DFT results

* Mg<sub>3</sub>Pt<sub>2</sub>Ge<sub>3</sub> [#63]: r2SCAN meta-GGA computed SOC-corrected band gap 0.00 eV
* Rh(Se2O5)(SeO4) [Cc]: r2SCAN meta-GGA mean Bader atomic volume of rhodium 10.9 Å3, mean Bader atomic volume of selenium 13.0 Å3, mean Bader atomic volume of oxygen 14.5 Å3
* InS [#71]: r2SCAN+rVV10 shortest In–S distance 2.52 Å
* Rb<sub>2</sub>InTiI<sub>6</sub> [#2]: HSE06 hybrid DFT size of the largest magnetic moment inside any titanium atomic sphere 0.94 μB
* MgSn(SO<sub>4</sub>)<sub>2</sub> [#12]: HSE06 hybrid DFT computed smallest direct band-gap energy E<sub>g</sub>,dir 5.62 eV, computed SOC-corrected band gap 5.33 eV, computed E<sub>g</sub>^dir (with SOC) 5.55 eV
* Ba2RhBi6 [P-3m1]: r2SCAN+rVV10 elastic tensor component C<sub>11</sub> 58.8 GPa, elastic tensor component C<sub>12</sub> 33.7 GPa, elastic tensor component C<sub>13</sub> 41.6 GPa, elastic tensor component C<sub>33</sub> 75.5 GPa, elastic tensor component C<sub>44</sub> 11.6 GPa, elastic tensor component C<sub>14</sub> 3.3 GPa
* Eu2O2Te [I4/mmm]: r2SCAN meta-GGA cell volume per atom 21.2 Å³ per atom; vs experiment: volume 19.88 Å³/atom (diffraction)
* K<sub>2</sub>SrCdBiSb [#26]: r2SCAN+rVV10 hole eff. mass (c direction) 0.36 mₑ, m<sub>h</sub>* along a 0.40 mₑ, b-axis hole effective mass 2.2 mₑ
* RbSF<sub>5</sub> [#62]: r2SCAN meta-GGA V<sub>zz</sub> at the Rb nucleus -1.42 ×10²¹ V/m², η<sub>Q</sub>(Rb) 0.59, magnitude of the Rb quadrupole coupling constant 4.59 MHz, highest nuclear quadrupole resonance frequency of rubidium 2.43 MHz, V<sub>zz</sub> at the S nucleus -13.6 ×10²¹ V/m², η<sub>Q</sub>(S) 0.00
* PbWF5 [C2/c]: r2SCAN+U computed smallest direct band-gap energy E<sub>g</sub>,dir 2.91 eV, computed SOC-corrected band gap 2.52 eV
* Cu<sub>4</sub>Au<sub>3</sub>Zn<sub>4</sub> [#71]: r2SCAN meta-GGA reflectivity for light of wavelength 450 nm 58 %, reflectivity for light of wavelength 550 nm 67 %, reflectivity for light of wavelength 633 nm 70 %, reflectivity for light of wavelength 650 nm 70 %
* CaIn2I2Br2 [C2/m]: r2SCAN+rVV10 electron band mass 0.55 mₑ